According to r²SCAN+D3(BJ)-ATM, tetragonal Ba3Hf2O7 (No. 139) ((100) plane strained biaxially by +1.5%) has a computed band gap of 4.19 eV.
According to r2SCAN, tetragonal Sr2SbBr (No. 123) has a computed band gap of 0.31 eV.
According to HSE06, rhombohedral Mg2In2O5 (No. 160) (uniaxial strain ∥ [0001]: +3%, transverse dimensions constant) has a computed band gap of 2.86 eV.
At the SOGGA level, rhombohedral Mo2AuC (No. 166) (at the lattice parameters of Nb2AuC) shows a computed band gap of 0.00 eV.
At the B3PW91 level, monoclinic K2YBiTe4 (No. 10) shows a computed band gap of 2.60 eV.
At the r2SCAN level, rhombohedral Ba6MgZnSe8 (No. 155) shows a computed band gap of 2.21 eV.
According to PBEsol, hexagonal Mo4ZnGaC2 (No. 187) has a computed band gap of 0.00 eV.
At the optPBE-vdW level, monoclinic InGaSe2Te (No. 8) ((001) plane strained biaxially by -0.75%) shows a computed band gap of 0.00 eV.
At the HSE06 level, orthorhombic AlBNP (No. 25) ((010) plane strained biaxially by -2%) shows a computed band gap of 0.00 eV.
At the r2SCAN level, tetragonal HfPd5Al (No. 123) shows a computed band gap of 0.00 eV.
At the LDA level, Rb3BAs2 (C2/c) (at 3 GPa) shows a computed band gap of 1.55 eV.
At the HSE06 level, tetragonal PbO2 (lead dioxide) (No. 141) shows a computed band gap of 0.61 eV. In the lab, PbO2 (β, P42/mnm) shows an optical gap of 1.7 eV.
At the HSE06 level, rhombohedral Al7P2As5 (No. 160) (at the lattice parameters of Ga7P2As5) shows a computed band gap of 2.06 eV.
According to DD-r²SCANH, monoclinic CsLiSnBr4Cl2 (No. 5) has a computed band gap of 5.19 eV.
According to MS2, TiHfS3Se (P3m1) has a computed band gap of 0.25 eV.
At the HSE06 level, SnCdZn6Se8 (P-42m) shows a computed band gap of 0.66 eV.
At the HSE06 level, trigonal B6P2AsSb3 (No. 156) shows a computed band gap of 0.67 eV.
At the PBE0-1/3 level, tetragonal B2PAs (No. 122) shows a computed band gap of 3.02 eV.
At the SCAN level, ZnYAl4 (P-3m1) (on the lattice of MgYAl4) shows a computed band gap of 0.00 eV.
According to PBEsol, cubic LiTl2AlCl6 (No. 225) has a computed band gap of 4.07 eV.
At the B3PW91 level, trigonal Ba3As2 (barium arsenide) (No. 164) (remark: doubtful) shows a computed band gap of 1.07 eV.
At the PBEsol level, monoclinic ScAlO3 (scandium aluminate) (No. 11) ((100) plane strained biaxially by +1.5%) shows a computed band gap of 4.87 eV.
At the HISS level, orthorhombic BiTaO4 (bismuth tantalate) (No. 36) shows a computed band gap of 4.75 eV. Experiment gives BiTaO4 (P-1) a band gap of 3.06 eV (powder, UV-vis diffuse reflectance).
According to HSE06, rhombohedral HgCd3S3Se (No. 160) has a computed band gap of 1.21 eV.